Calculated properties

| compound | space group | system | functional | remark | result | experiment |
|---|---|---|---|---|---|---|
| CoNi | Pm-3m, no. 221 | - | PET-OMat-S (machine-learned potential) | - | average volume per atom 10.9 A^3/atom | - |
| NiSnS2 | P-3m1, no. 164 | - | MACE-MPA-0 (machine-learned potential) | - | shear modulus (VRH average) 13.36 GPa; VRH Young's modulus 37.85 GPa; c11 92.12 GPa; c12 53.03 GPa; c13 72.44 GPa; c33 135.6 GPa | - |
| MoN | P63/mmc, no. 194 | (10-10) plane strained biaxially by +1.6% | PET-OMat-S (machine-learned potential) | - | average volume per atom 10.3 A^3/atom | unstrained MoN (P63mc): volume 10.01 Å³/atom (diffraction) |
| Ir4CoCu4Al7 | Cmm2, no. 35 | (100) plane strained biaxially by -1.5% | DFT-LDA | - | lattice constant a 5.098 angstrom; length of lattice vector b 7.805 angstrom; cell parameter along the c axis 10.15 angstrom; theoretical density 10.45 g/cm³; mean NN distance 2.489 angstrom; minimum distance from Al to its nearest neighbors 2.472 angstrom | - |
| ordered In0.75Ga0.25As | P-43m, no. 215 | in the In3GaSb4 lattice | DFT-LDA | doubtful | min. optical phonon freq. at Γ (imag. as negative) 63.62 cm⁻¹ | - |
| MgHg4Se3Te2 | R3m, no. 160 | - | PW91 | - | average volume per atom 32.5 A^3/atom | - |
| akimotoite (MgSiO3) | R-3, no. 148 | -3% biaxial strain parallel to (0001), zero out-of-plane strain | GW (G₀W₀@PBEsol) | - | calculated band-gap energy 9.23 eV | unstrained MgSiO3 (enstatite, Pbca): band gap 8.8 eV (300 K, normal-incidence specular reflectance) |
| C | Ia-3 | +1.2% biaxial strain in the (110) plane | rSCAN | - | directionally averaged hole effective mass (harmonic mean) 0.452 mₑ | unstrained C (diamond, Fd-3m): hole mass 0.75 m_e (298 K) |